Calculated properties

Compound	Symmetry	System	experiment	Theory	Remark	Result
Bi2O7Si2	C2/m, no. 12	(110) face, 5.6 Å thick	-	SevenNet-0+D3(BJ) (machine-learned potential)	-	surface energy 0.8 J/m2
zincblende aluminum monophosphide	F-43m, no. 216	bromine substituting for phosphorus, 12.5% Br substitution	undoped AlP (F-43m): band gap = 2.5 eV	DFT-PBEsol	-	calculated maximum gap around the Fermi energy 0.584 eV; calculated energy gap between occupied and unoccupied states 0.584 eV
lithium metagallate	I-42d, no. 122	(110) face, 7.9 Å thick	-	MACE-MPA-0 (machine-learned potential)	-	surface energy 1.2 J/m2
hexagonal close-packed nickel	-	(11-20) face, 6.1 Å thick	Ni (phase not stated): mean surface energy = 1.81 J/m² (at melting point)	DFT (LDA)	doubtful: it includes the strain energy of another functional's geometry	surface energy 2.9 J/m2
Pb4Se4SnTe	Cm, no. 8	neutral lead monovacancy (site 4 of 4), supercell size: 30 atoms	undoped Pb4Se4SnTe (alloy, Fm-3m): band gap = 0.14 eV (300 K, handbook value)	DFT-HSE06	-	calculated maximum gap around the Fermi energy 0.845 eV; calculated energy gap between occupied and unoccupied states 0.000 eV
Sn5Te7	P-3m1, no. 164	phosphorus substituting for tellurium (site 1 of 4), site fraction 1/21	-	DFT-HSE06	doubtful: it includes the strain energy of another functional's geometry	ΔE_sub 0.9 eV
OS3Si2	C2, no. 5	-	-	MACE-MPA-0 (machine-learned potential)	-	volume per atom 22 Å^3/atom
ordered InP0.75Sb0.25	P1, no. 1	neutral indium monovacancy (site 2 of 4), 32-atom supercell, referenced to the pure elements	-	DFT (LDA)	doubtful: it includes the strain energy of another functional's geometry	ΔEf 2.5 eV
MgLa2Y	P4mm	-	-	DFT-PBEsol	-	enthalpy of formation 0.0 eV per atom
Mg3Y2Au4	P-3m1	(10-10) surface, 4.1 Å film	-	DFT-r2SCAN	-	calculated electronic band gap 0.0 eV
CdZnSSe	Pmm2	Ga substituting for Zn (site 2 of 3), 1 in 6	-	DFT-r2SCAN	-	lattice parameter a 4.055 Å; b 4.115 Å; unit-cell edge length c 17.48 Å; average bond length at the dopant site (4 nearest neighbors) 2.438 Å; change in cell volume per atom 1.705 %
Ag2NaSe2Tl	P-3m1, no. 164	(11-20) face, 11.1 Å thick	-	SCAN	-	calculated minimum vertical band gap 0.728 eV
beta-cobalt monoaluminide	-	manganese substituting for aluminum, 6.25% Mn substitution	-	DFT-r2SCAN	-	DOS within ~0.4 eV of EF 0.370 states/eV per atom; spin polarization around the Fermi energy 48.27 %; total spin magnetic moment of the cell 6.373 μ_B; maximum local spin moment 3.462 μ_B
Ca2Ir2In	P4/mbm	(100) surface, 6.9 Å film	-	DFT-HSE06	-	calculated electronic band gap 0.0 eV
Ru4SbAs3S4	P1	-	-	DFT-PBEsol	-	orientationally averaged effective hole mass (harmonic average) 1.046 mₑ; mixing enthalpy with respect to P21 RuAsS and P21 RuSbS 28.81 meV/atom
As2GeNi5	Immm, no. 71	(001) face, 11.2 Å thick	-	DFT-r2SCAN	-	mean nearest-neighbour (NN) spacing 2.367 Å; slab thickness d between the centres of the outermost atoms 10.21 Å; separation of the closest pair of atoms 2.325 Å